With PBE, we obtain for the (0001) surface of ordered W0.25Mo0.75 (space group R-3m) (5.5 Å film) an average nearest-neighbour interatomic distance of 2.533 Å, a slab thickness d between the centres of the outermost atoms of 3.967 Å and a shortest interatomic contact of 2.514 Å.

With PBEsol, we obtain for the (110) surface of CoAl3 (space group P4/mmm) (9.7 Å film) a workfunction of 4.49 eV.

Calculations on neutral antisite sulfur on the niobium sublattice (SNb) in NbPS (space group Immm) (30-atom cell) with r2SCAN yield a mean radial displacement of the defect's first coordination shell (positive outward) of 0.089 Å and a largest host-atom relaxation distance of 0.207 Å.

Calculations on Ga3Al2AsSb4 (space group Cm) with PBEsol yield a calculated energy gap of 0.47 eV.

Calculations on ordered Al0.5Ga0.5N (space group P3m1) with PBE0@PBE yield a calculated energy gap of 4.87 eV.

Calculations on hexagonal La2O3 (space group P-3m1) with r2SCAN yield a volume of 16.4 Å³/atom. In the lab, La2O3 (Ia-3) shows a volume of 18.62 Å³/atom (diffraction).

With SCAN, we obtain for the neutral carbon interstitial (C_i) in ordered Hf0.75Ti0.25N (space group I4/mmm) (32-atom cell) a near-Fermi-level density of states (DOS, window half-width ≈ 0.4 eV) of 0.313 states/eV per atom.

Calculations on the (001) surface of MgSiO3 (space group C2/m) (11.1 Å film) with PBE+D3(BJ) (remark: doubtful: it includes the strain energy of another functional's geometry) yield a surface formation energy of 1.95 J m-2.

Calculations on TiGeSi2O8 (space group C2) with PBEsol yield a Hill-averaged shear modulus GH of 22.94 GPa, an isotropic Young's modulus in the Voigt–Reuss–Hill (VRH) scheme of 36.66 GPa, a maximum phonon frequency at Γ (simulation cell) of 1103 cm^-1, a ν (Hill average) of -0.201, a longitudinal wave speed cL in a polycrystal of 3.925 km/s and a polycrystalline shear wave velocity of 2.999 km/s.

Calculations on neutral antisite tantalum on the titanium sublattice (TaTi) in TiTaSi4 (space group Amm2) (30-atom cell) with PBEsol yield a near-Fermi-level density of states (DOS, window half-width ≈ 0.4 eV) of 0.419 states/eV per atom.

With PBEsol, we obtain for the (11-20) surface of ZnSiN2 (space group P3m1) (4.6 Å film) an average nearest-neighbour interatomic distance of 1.751 Å, a slab thickness d between the centres of the outermost atoms of 3.424 Å and a shortest interatomic contact of 1.638 Å.

Calculations on the (0001) surface of 4H-Ge (6.6 Å film, hydrogen-capped) with PBE yield a VBM depth below vacuum of 4.58 eV.

With PBE+D3(BJ), we obtain for a 2D sheet of InSbTe3 (space group R3m) (2 layers) (remark: doubtful) a near-Fermi-level density of states (DOS, window half-width ≈ 0.2 eV) of 0.117 states/eV per atom.

Calculations on substitutional silicon on the arsenic site (SiAs) (site 1 of 2) in Pd2As (space group P31m) (1 in 9) with r2SCAN yield a cell length a of 6.650 Å, a lattice parameter c of 3.660 Å, an average distance from the dopant site to its 9 nearest neighbors of 2.530 Å and a per-atom volume change ΔV/V0 of -0.574 %.

With PBEsol, we obtain for a neutral H interstitial in K2RuMoO6 (space group P4/mmm) (30-atom cell) a near-Fermi-level density of states (DOS, window half-width ≈ 0.4 eV) of 0.312 states/eV per atom.

Calculations on Ga8As7S (space group Cm) (close pair) with PBE+D3 (remark: doubtful: it includes the strain energy of another functional's geometry) yield a defect pairing energy (negative when pairing is favourable) of -0.140 eV.

Calculations on a 2D sheet of InTe (space group R3m) (1 layer) with SevenNet-l3i5+D3(BJ) (machine-learned potential) yield a cleaving energy of 0.28 J m-2.

Calculations on TaP (space group Fm-3m) with LDA yield a cell length a of 4.984 Å, a calculated density of 11.37 g cm⁻³, an average nearest-neighbour interatomic distance of 2.492 Å and an average nearest-neighbor distance around P (CN = 6) of 2.492 Å. In the lab, TaP (I41md) shows a density of 11.1 g/cm³.

Calculations on YScN2 (space group Pmmn) with LDA yield a volume of 12.5 Å³/atom.

Calculations on zincblende AlP with PBEsol+D3(BJ) yield a mean high-frequency relative permittivity of 8.292, a polarization-averaged long-wavelength refractive index of 2.880 and a signed birefringence (nε − nω) of 0.000. In the lab, AlP (F-43m) shows an electronic permittivity of 7.54 and a refractive index of 3 (zincblende, at 500 nm).

Calculations on ordered In0.6Al0.4P0.6As0.4 (space group R3m) with optB88-vdW yield a calculated largest spacing between adjacent energy levels near the Fermi level of 0.840 eV and a calculated gap between the highest occupied and lowest unoccupied levels of 0.840 eV.

Calculations on Hf3Zr3C4N2 (space group P321) with PBEsol yield a calculated density of 10.06 g cm⁻³, an average nearest-neighbour interatomic distance of 2.289 Å, a cell length a of 5.579 Å, a lattice parameter c of 5.422 Å, an average nearest-neighbor distance around N (CN = 6) of 2.291 Å and an average nearest-neighbor distance around C (CN = 6) of 2.307 Å.

Calculations on the (11-20) surface of ordered KCl0.5Br0.5 (space group R-3m) (9.0 Å film) with PBE yield an electron affinity (EA) of 1.55 eV.

Calculations on a neutral nitrogen vacancy defect (VN) (next to 3 Al and 1 In) in ordered In0.5Al0.5N (space group R3m) (28-atom cell, from the pure elements) with PET-OMat-S (machine-learned potential) yield an E_form of 2.92 eV.

With PBEsol, we obtain for a neutral gallium vacancy defect (VGa) (next to 3 As and 1 P) in ordered Ga0.4Al0.6P0.8As0.2 (space group Cm) (30-atom cell) a calculated largest spacing between adjacent energy levels near the Fermi level of 0.465 eV and a calculated gap between the highest occupied and lowest unoccupied levels of 0.000 eV.

Calculations on Lu5Sc3Te (space group P-62m) with r2SCAN yield a volume of 27.0 Å³/atom.

Calculations on substitutional indium on the magnesium site (InMg) (site 2 of 3) in ordered Mg0.5Zn0.5O (space group Cm) (1 in 6) with PET-MAD-S 1.6 (machine-learned potential) yield a substitution energy of 3.80 eV.

With PBEsol, we obtain for substitutional scandium on the zirconium site (ScZr) in ordered Hf0.6Zr0.4C (space group R-3m) (16.7% Sc) a near-Fermi-level density of states (DOS, window half-width ≈ 0.4 eV) of 0.166 states/eV per atom.

With PBEsol, we obtain for SrSiN2 (space group P21/c) a heat of formation of -1.34 eV/atom.

With PBE, we obtain for ordered LiGa0.5Al0.5O2 (space group C2/m) (remark: doubtful: it includes the strain energy of another functional's geometry) a heat of formation of -2.33 eV/atom.

With MACE-MPA-0 (machine-learned potential), we obtain for the (110) surface of TiNiSi (space group F-43m) (9.8 Å film) a surface formation energy of 2.03 J m-2.

Calculations on the (10-11) surface of TiO2 (space group P6222) (7.8 Å film) with PW91 yield an electron affinity (EA) of 4.51 eV. In experiments on TiO2 (phase not stated), the electron affinity is 4.1 eV.